1. CoGa3 [P42/mnm], +2% uniaxial strain along [100]: PBE computed energy band gap 0.00 eV; vs experimental value: unstrained CoGa3 (tetragonal, P42/mnm): band gap 0 eV (a metal, no gap)
2. AlBN2 [P3m1], at 4 GPa: HSE06@PBE computed energy band gap 5.54 eV
3. Ni2AlAs [Pmn21], +1.6% biaxial strain in the (001) plane, other dimensions held: PBE computed energy band gap 0.00 eV
4. HfMo3N4 [P2/m], +4.5% shear strain between [001] and [010]: r²SCAN computed energy band gap 0.00 eV
5. ordered Na$_{0.5}$Li$_{0.5}$Ta$_{0.5}$Nb$_{0.5}$S$_{3}$ [R3]: PBE computed energy band gap 0.94 eV
6. LaO$_{3}$Sc [P3m1]: WC computed energy band gap 3.52 eV; vs experimental value: LaO3Sc (Pnma): band gap 6.0 eV (onset of optical conductivity)
7. CoIr$_{7}$Ti$_{4}$ [C2/m], at p = 10 GPa: PBEsol computed energy band gap 0.00 eV
8. B20 RuGe [P213]: PBE (remark: doubtful: the gap is so narrow that the bands may be crossed or inverted) computed energy band gap 0.12 eV; vs experimental value: band gap 0.15 eV (B20 cubic, ceramic, electrical resistivity)
9. AgLaSTe [P2$_{1}$/c], (010) biaxial strain, ε = +1.6%: PBE0@PBE computed energy band gap 2.19 eV
10. Cu$_{3}$InO$_{2}$ [Cmme]: HSEsol computed energy band gap 0.00 eV
11. AlSe$_{3}$Y [Pm$\bar{3}$m], at p = 2.5 GPa: HSE06 computed energy band gap 0.00 eV
12. alpha-Si3N4 [P31c], -3% biaxial strain in the (0001) plane: PBE+D2 computed energy band gap 5.17 eV; vs experimental value: unstrained Si3N4 (P31c): optical gap 5.6 eV (powder, diffuse reflectance edge)
13. tetragonal O$_{2}$Zr: PBE computed energy band gap 4.05 eV; vs experimental value: band gap 5.8 eV (tetragonal)
14. Au$_{3}$Pd [I4/mmm], +1.5% axial strain along [001] at fixed cross-section: PBEsol computed energy band gap 0.00 eV
15. Br$_{4}$CsKPd [Pmmm], under +4.5% shear between [100] and [010]: PBE computed energy band gap 1.31 eV
16. MgZnO2 [R-3m]: GW (G0W0 from PBEsol) computed energy band gap 4.22 eV; vs experimental value: MgZnO2 (alloy, P63mc): band gap 4.5 eV (film)